First-principles data

When Ti₅Ge₃ (P6₃/mcm, No. 193) is calculated with revPBE+D3, the volume is 15.2 Å³/atom. Experimentally, it has a volume of 16.06 Å³/atom (diffraction).

We ran AM05 on B20 CrSi and found that its volume is 11.7 Å³/atom. In the lab, it shows a volume of 12.33 Å³/atom (diffraction).

We ran RPBE on stephanite (Ag₅SbS₄) (remark: it relaxed far from the starting structure) and found that its volume is 25.5 Å³/atom. Experiment gives it a volume of 21.06 Å³/atom (diffraction).

When α-Zn₃P₂ (P4₂/nmc, No. 137) is calculated with revPBE, the volume is 19.3 Å³/atom. Experimentally, Zn3P2 (P42/nmc) has a volume of 18.59 Å³/atom (diffraction).